DFT results

## NbWS4 (space group P-6m2)
r2SCAN+rVV10 results
remark: without LO-TO splitting
top zone-centre optical mode: 421 1/cm

## ordered InP0.5As0.5 (space group P-4m2, no. 115)
revTPSS results
remark: without LO-TO splitting
top zone-centre optical mode: 291 1/cm

## ordered Li3SCl0.5I0.5 (space group P4/mmm, no. 123)
PBE+D3(BJ) results
remark: without LO-TO splitting
top zone-centre optical mode: 655 1/cm

## rock-salt ZrN (space group Fm-3m)
SevenNet-0 (machine-learned potential) results
remark: without LO-TO splitting
top zone-centre optical mode: 334 1/cm

## CsRbSnI6 (space group F-43m, no. 216)
PBE+D3(BJ) results
remark: without LO-TO splitting
top zone-centre optical mode: 155 1/cm

## CoPtCu6 (space group P-6m2)
MACE-MPA-0 (machine-learned potential) results
remark: without LO-TO splitting
top zone-centre optical mode: 235 1/cm

## beta-Ga2O3 (space group C2/m)
DFT-PBEsol results
remark: without LO-TO splitting
top zone-centre optical mode: 733 1/cm
expt.: highest zone-centre phonon = 767.3 cm⁻¹ (beta, monoclinic, 293 K, polarized micro-Raman)

## Ga2Ir (space group P4/mmm, no. 123)
DFT (LDA) results
remark: without LO-TO splitting
top zone-centre optical mode: 251 1/cm